NaGaSe2 [Fdd2]; r2SCAN+rVV10; bulk modulus: 28 GPa
GdCo4B4 [P42/nmc]; r²SCAN; bulk modulus: 236 GPa
BaZr(AsO4)2 [C2/m]; r²SCAN; bulk modulus: 51 GPa
MgIr2Al [Fm-3m]; r²SCAN; bulk modulus: 209 GPa
Lu2Sn2O7 [Fd-3m]; r²SCAN; bulk modulus: 192 GPa
Ca2BiVO6 [Cmc2_1]; r²SCAN; bulk modulus: 68 GPa
RbHClF [Cm]; r²SCAN; bulk modulus: 12 GPa
Nb3GeC [Cmcm]; r²SCAN; bulk modulus: 220 GPa
PdCuSn2 [P-3m1]; r²SCAN; bulk modulus: 104 GPa
orthorhombic MgSiN2 [Pna21]; r²SCAN; bulk modulus: 186 GPa [expt.: bulk modulus 184 GPa (powder)]
BaBeSiO4 [R3]; r²SCAN; bulk modulus: 96 GPa
rutile-type SiO2; r²SCAN; bulk modulus: 310 GPa [expt.: bulk modulus 313 GPa (rutile type, single crystal, single-crystal XRD compression)]